orthorhombic perovskite sodium metaantimonate (100), 5.5 Å film; HSE06@PBE; calculated VBM–CBM gap 2.97 eV [experiment: bulk NaSbO3 (ilmenite, R-3): band gap 3.6 eV]
orthorhombic ordered Hf0.25Zr0.75O2 (001) in Immm, 10.4 Å film; AM05; electron affinity (EA) 4.21 eV
rhombohedral PtAu in R-3m, neutral gold vacancy (V_Au), 32-atom cell, Au-rich; PBEsol; formation energy E_f 0.83 eV
monoclinic CdHg2Zn2Te5 in Cm, neutral mercury on the zinc site (Hg_Zn) (site 2 of 2), 30-atom cell, from the pure elements; PET-OMat-S (machine-learned potential); formation energy E_f 0.64 eV
orthorhombic Ag2Ti2SiGe in Pmn2_1, neutral titanium vacancy (V_Ti) (7-fold site), 24-atom cell, from the pure elements; PBEsol; formation energy E_f 1.92 eV
monoclinic InGaAl2P3N in Pm; LDA (remark: doubtful: it includes the strain energy of another functional's geometry); energy relative to the composition-weighted average of InGaAl2N4 and InGaAl2P4 in their Pm forms 132.8 meV per atom
spinel sodium wolframate; PBEsol; atomic volume 13.5 Å3/atom [experiment: volume 13.59 Å³/atom (298 K, diffraction)]
hexagonal Co3Si (0001) in P6_3/mmc, 7.8 Å film; r2SCAN+rVV10; work function φ 5.01 eV
cubic niobium(II) oxide in Pm-3m; r²SCAN; atomic volume 12.5 Å3/atom [experiment: volume 12.44 Å³/atom (diffraction)]
monoclinic GaAlAsSb (010) in Cm, 8.4 Å film; HSE06@PBE; ionisation energy 5.22 eV
monoclinic SnGeSi (010) in Cm, 6.2 Å film, hydrogen-capped; PBEsol; ionisation energy 4.71 eV
monoclinic NiCu6 (100) in C2/m, 4.1 Å film; PBEsol; specific surface energy 1.84 J m⁻²